First-principles data

alpha-quartz SiO₂ [P3₁21]
functional: DFT (PBEsol)
volume: 12.8 Å³ per atom
experiment: volume = 12.56 Å³/atom (diffraction)